{"compound": "trigonal Cs3BiSbBr9", "space_group": "P3m1", "system": "+1.12% shear strain between [11-20] and [1-100]", "method": "PBEsol", "electron effective mass [m_e]": 0.36}
{"compound": "orthorhombic ordered SnS0.125Te0.875", "space_group": "Pmmm", "system": "-3% biaxial strain in the (100) plane", "method": "PBEsol", "energy relative to the unstrained cell [meV/atom]": 17.82, "mean in-plane stress, positive in tension [GPa]": -3.181}
{"compound": "tetragonal MnSn2 (manganese distannide)", "space_group": "I4/mcm", "observed": "ordered moment = 2.33 μB (for Mn, neutron diffraction)", "method": "PBE", "density of states within about 0.2 eV of the Fermi level [states/eV per atom]": 0.550, "spin polarisation near the Fermi level [%]": -25.28, "largest spin moment on one atom [μB]": 2.348}
{"compound": "rock-salt yttrium monosulphide", "observed": "band gap = 0 eV (a metal, no gap)", "method": "LDA", "computed band gap [eV]": 0.00}
{"compound": "trigonal CoCuSbP", "space_group": "P3m1", "method": "SevenNet-0 (machine-learned potential)", "formation energy [eV/atom]": -0.18}
{"compound": "PbMgSeTe", "space_group": "P3m1", "method": "HSE06@PBE", "computed smallest direct gap [eV]": 1.853}
{"compound": "NaLaSn2O6", "space_group": "I-42m", "method": "PBEsol", "volume [Å³/atom]": 12.9}
{"compound": "trigonal Pb2SnSe2Te", "space_group": "P3m1", "system": "at 1.5 GPa", "method": "PBE", "volume [Å³/atom]": 29.9}
{"compound": "full-Heusler Co2FeAl", "system": "+0.5% uniaxial strain along [001]", "method": "PBE", "volume [Å³/atom]": 11.7}
{"compound": "monoclinic HfGeTi2O8", "space_group": "P2", "system": "-1.2% biaxial strain in the (001) plane", "method": "CHGNet 0.3.0+D3(BJ) (machine-learned potential)", "volume [Å³/atom]": 11.9}
{"compound": "rhombohedral GeS (germanium(II) sulfide)", "space_group": "R3m", "observed": "GeS (Pnma): volume = 20.54 Å³/atom (diffraction)", "method": "AM05", "volume [Å³/atom]": 19.9}
{"compound": "trigonal Mg3SSeTe", "space_group": "P3m1", "method": "PBE", "density [g/cm³]": 3.097, "mean distance to the nearest neighbour [Å]": 2.569, "lattice constant a [Å]": 4.277, "lattice constant c [Å]": 10.54, "mean distance from the Mg site to its 4 nearest neighbours [Å]": 2.630}
{"compound": "tetragonal LiLaW2Se8", "space_group": "I-4", "method": "PBEsol", "hole mass (harmonic mean over directions) [m_e]": 0.895}
{"compound": "tetragonal Ge2SiN4", "space_group": "I-42d", "system": "-2.4% biaxial strain in the (001) plane", "method": "PBEsol", "strain normal to the (001) plane [%]": 2.794}
{"compound": "rhombohedral BaNb3O6", "space_group": "R3m", "system": "+1% uniaxial strain along [0001], other dimensions held", "method": "PBEsol", "mean distance to the nearest neighbour [Å]": 2.119, "shortest distance from Nb to its first shell of neighbours [Å]": 2.063, "longest distance from Nb to its first shell of neighbours [Å]": 2.202}
{"compound": "cubic IrSb3 (iridium triantimonide)", "space_group": "Im-3", "observed": "density = 9.35 g/cm³ (skutterudite), a = 9.253 Å", "method": "PBE", "density [g/cm³]": 8.948, "mean distance to the nearest neighbour [Å]": 2.652, "lattice constant a [Å]": 9.389, "mean distance from the Ir site to its 6 nearest neighbours [Å]": 2.652}
{"compound": "tetragonal NaTaSO2", "space_group": "P4/mmm", "method": "WC", "computed band gap [eV]": 1.35}
{"compound": "NaCuO", "space_group": "I4/mmm", "system": "+2% biaxial strain in the (001) plane, other dimensions held", "method": "PBEsol", "hole mass (harmonic mean over directions) [m_e]": 3.709, "energy relative to the unstrained cell [meV/atom]": 4.328, "mean in-plane stress, positive in tension [GPa]": 2.420}
{"compound": "cubic Mg4PbSiO8", "space_group": "F-43m", "method": "PBEsol", "density [g/cm³]": 5.075, "mean distance to the nearest neighbour [Å]": 1.895, "lattice constant a [Å]": 8.447, "mean distance from the Pb site to its 4 nearest neighbours [Å]": 2.026}
{"compound": "GeSi2O6", "space_group": "C222", "method": "PET-OMat-S+D3(BJ) (machine-learned potential)", "volume [Å³/atom]": 14.7}
{"compound": "CdZn5S6", "space_group": "P3m1", "method": "PET-OMAD-S (machine-learned potential)", "shear modulus (Hill average) [GPa]": 29.55, "Young's modulus (Hill average) [GPa]": 77.89, "elastic constant C11 [GPa]": 110.4, "elastic constant C12 [GPa]": 53.84, "elastic constant C13 [GPa]": 43.53, "elastic constant C33 [GPa]": 141.0}
{"compound": "tetragonal ordered Cd0.8Hg0.2Se", "space_group": "I-4m2", "method": "r²SCAN+rVV10", "computed band gap [eV]": 0.58}
{"compound": "tetragonal TaVSe5", "space_group": "I4mm", "method": "PBE", "magnetic moment [μB/atom]": 0.13}
{"compound": "trigonal Mn3Co6Al2Sb", "space_group": "P-3m1", "method": "PET-OMat-S (machine-learned potential)", "elastic constant C44 [GPa]": 88.62}